Ac2 Ni3 O9 (I23, no. 197) by DFT-HSE06 → calculated band gap 2.17 eV
C1 N3 Ta1 (C2/m, no. 12) by r2SCAN+rVV10 → density 5.27 g/cm³, energy above competing phases 299 meV/atom, cohesive energy 6.50 eV/atom
inverse Heusler Ti$_{2}$MnAl by DFT-r2SCAN → formation energy -0.37 eV/atom
Be1 F6 Mn1 (C2, no. 5) by DFT-r2SCAN → bulk modulus 33 GPa
ZrFe2Ge2 (I4/mmm), (105) surface by DFT-r2SCAN → surface energy 1.38 J/m2
Ge1 In2 Pt1 S5 (C2/m, no. 12) by r2SCAN+rVV10 → volume 20.9 Å³/atom
Al2 As1 Co2 Ga1 Mn2 Sr1 (P4mm, no. 99) by DFT-r2SCAN → lead of parallel spins over the best other order -96 meV per magnetic atom
211 MAX phase Nb$_{2}$AlC by isotropic Eliashberg theory in r2SCAN → superconducting temperature by isotropic Eliashberg theory in r2SCAN 0.1 K [expt.: superconducting temperature = 0.44 K (roughly)]
Ag1 Ga3 Mg1 Sb4 (P$\bar{4}$3m, no. 215) by r2SCAN+rVV10 → density 5.53 g/cm³, cohesive energy 2.90 eV/atom, states at Fermi level 0.065 per eV per atom
Fe4 Mn1 N5 (Imm2, no. 44) by DFT-r2SCAN → shear modulus 55 GPa, Young's modulus 148 GPa
Cr1 Si2 Zr2 (P4/mbm, no. 127), double counting: fixed, bands: r2scan, kelvin: 600 by r2SCAN+DMFT at 600 K with a fixed double counting, paramagnetic → paramagnet's gap by DMFT 0.0 eV, mass enhancement by DMFT 1.41, electronic heat capacity coefficient γ by DMFT, per formula unit 8.5 mJ/(mol K²), paramagnet's largest lasting local moment along one axis by DMFT 0.60 μB, largest instantaneous local moment along one axis by DMFT 2.06 μB
Ge1 O6 Ru2 (P2/c, no. 13) by DFT-r2SCAN → formation energy -1.39 eV/atom